Simulation summary

| compound | symmetry | system | observed | method | remark | result |
|---|---|---|---|---|---|---|
| BeZnS₂ | Pmn2₁ | - | - | r2SCAN | - | mean electron effective mass 0.40 electron masses |
| Y₄Se₅S | P1̄ | - | - | r2SCAN | - | mean electron effective mass 0.48 electron masses |
| Sc₂O₂S (scandium oxysulphide) | P3̄m1 | - | - | HSE06 | - | calculated smallest direct gap 3.971 eV |
| Hf₄ZrRh | P4/mmm | - | - | r2SCAN | - | lattice constant a 3.228 Å; lattice constant c 11.95 Å; density 12.11 g/cm³; mean distance to the nearest neighbour 2.967 Å |
| Mg₃Pd₂Cu | P4/mmm | - | - | rSCAN | - | formation energy -0.51 eV per atom |
| Sc₂GaAlN₄ | I4̄ | ε_biax = +2.4% in the (001) plane, all other strains zero | - | r2SCAN | - | mean distance to the nearest neighbour 1.996 Å; shortest distance from Ga to its first shell of neighbours 2.012 Å; longest distance from Ga to its first shell of neighbours 2.012 Å |
| Mg₂YNi₂ | I4/mmm | - | - | r2SCAN | without LO-TO splitting | highest zone-center phonon frequency 348 cm⁻¹ |
| KBa₂O₆At | R3̄ | - | - | PET-MAD-S 1.6 (machine-learned potential) | - | lowest optical phonon at the zone centre (negative if imaginary) 47.31 cm⁻¹ |
| LaAuSe2 | Pnnm | - | - | SevenNet-l3i5 (machine-learned potential) | - | formation energy -1.29 eV per atom |
| 4H-ZnS | P63mc | - | volume = 19.81 Å³/atom (4-layer polytype, diffraction) | LDA | - | volume 18.5 Å³ per atom |
| ZrW₂SSe₅ | Cm | - | - | TM | doubtful | density of states within about 0.2 eV of the Fermi level 0.269 states/eV per atom |
| NaIn₂I₃ | Immm | - | - | PBEsol | - | hole mass (harmonic mean over directions) 0.411 m_e; shear modulus (Hill average) 6.37 GPa; Young's modulus (Hill average) 17.05 GPa; Poisson's ratio (Hill average) 0.338; longitudinal speed of sound in a polycrystal 2.361 km/s |
| Mg₄Te₃O | P4̄3m | - | - | SevenNet-0 (machine-learned potential) | - | shear modulus (Hill average) 12.86 GPa; Young's modulus (Hill average) 35.27 GPa; elastic constant C11 58.39 GPa; elastic constant C12 39.49 GPa; elastic constant C44 15.79 GPa; Poisson's ratio (Hill average) 0.372 |
| VRh₇ | Fm3̄m | - | - | SCAN | - | volume 13.4 Å³ per atom |
| MgZn2Se3 | P3m1 | - | - | BEEF-vdW | - | elastic Debye temperature 255.5 K |
| LiMg2NTe | P4/mmm | - | - | revTPSS | - | hole mass (harmonic mean over directions) 0.369 m_e |
| CuAgSn₂N₂O₂ | Pm | - | - | MACE-MPA-0 (machine-learned potential) | - | bulk modulus 46 GPa |
| BaAuInGe₂ | I4mm | with the lattice vectors of BaAuAlGe₂ | - | r2SCAN+SOC | - | density of states within about 0.2 eV of the Fermi level 0.318 states/eV per atom |
| Ti₆SnSb₂ | P6̄2m | - | - | r2SCAN | - | formation energy -0.43 eV per atom |
| Pt₃S | Cmcm | - | - | WC | - | density of states within about 0.2 eV of the Fermi level 0.644 states/eV per atom |
| Pt2InF8 | C2/m | +2% biaxial strain in the (010) plane | - | r2SCAN | - | lattice constant a 8.612 Å; lattice constant b 6.914 Å; lattice constant c 5.903 Å; density 6.304 g/cm³; mean distance to the nearest neighbour 1.983 Å; shortest distance from Pt to its first shell of neighbours 1.932 Å |
| Pd₃Ag | C2/m | - | - | HSEsol | - | calculated band gap 0.00 eV |
| BeCdSeTe | Cc | - | - | r2SCAN | - | volume 25.1 Å³ per atom |
| Cu₂ScAlSe₄ | I4̄2m | (001) plane strained biaxially by +0.5% | - | r2SCAN | - | strain normal to the (001) plane -0.720 % |
| ZrAuCu₂ | Pmm2 | - | - | rMGGAC | - | density of states within about 0.2 eV of the Fermi level 0.509 states/eV per atom; mean Fermi velocity 5.076 10⁵ m/s |
| Na2InBiI6 | R3 | - | - | PBEsol | - | calculated band gap 1.35 eV |
| weberite-type La3TaO7 | Cmcm | -3% uniaxial strain along [010] | - | PBEsol | - | energy relative to the unstrained cell 6.096 meV/atom; uniaxial stress, positive in tension -4.510 GPa |
| HfZrNi4 | F-43m | - | - | PBEsol | - | volume 13.4 Å³ per atom |
| Cd₃SSeTe | Imm2 | - | - | LDA | - | transverse speed of sound in a polycrystal 1.695 km/s; elastic Debye temperature 186.5 K |
| InGa2Sb3 | Imm2 | - | - | PET-OMat-S (machine-learned potential) | - | bulk modulus 41 GPa |
| Mg₂AsP₇ | P1 | - | - | evGW0@r2SCAN | - | calculated band gap 1.06 eV |
| Ti₂TaAl₃ | Cmmm | - | - | PBEsol | - | lowest optical phonon at the zone centre (negative if imaginary) 189.8 cm⁻¹; electron-phonon coupling constant λ 0.465; electrons' mean free path at 300 K 6.096 nm |